Simulation summary

Q: What does SevenNet-l3i5 (machine-learned potential) give for ordered CoIrGe0.5Si1.5 (space group Pm)?
A: The K0 is 165 GPa.

Task: estimate the PET-MAD-S 1.6 (machine-learned potential) result for CuTe (cupric telluride) (space group F-43m).
Answer: K0 64 GPa

Task: estimate the GGA-PBEsol result for Hg3SeTe2 (space group P3m1).
Answer: K0 44 GPa

Q: What does PET-OMat-S (machine-learned potential) give for NiCo2As2Cl2 (space group Cm)?
A: The K0 is 70 GPa.

Task: estimate the GGA-PBE result for YSc2AlN4 (space group P2/m).
Answer: K0 187 GPa

Task: estimate the PET-OMat-S (machine-learned potential) result for MnFeP2 (space group Pmn2_1).
Answer: K0 179 GPa

Q: What does BLYP give for half-Heusler yttrium palladium bismuthide?
A: The K0 is 72 GPa.

Q: What does SevenNet-l3i5 (machine-learned potential) give for LiAlTe2 (lithium aluminum ditelluride) (space group R-3m)?
A: The K0 is 36 GPa.

Q: What does PET-OMat-S (machine-learned potential) give for Ti3Mo2N5 (space group R-3m)?
A: The K0 is 294 GPa.

Q: What does GGA-PBE give for Li6BiAs (space group P4/mmm)?
A: The K0 is 33 GPa.

Q: What does GGA-PBE give for fcc iridium (space group Fm-3m)?
A: The K0 is 362 GPa.
When it is measured, the bulk modulus is 360 GPa (fcc, 300 K, synchrotron powder XRD in diamond-anvil cell).

Q: What does PET-OMat-S (machine-learned potential) give for VReIr6 (space group P-6m2)?
A: The K0 is 363 GPa.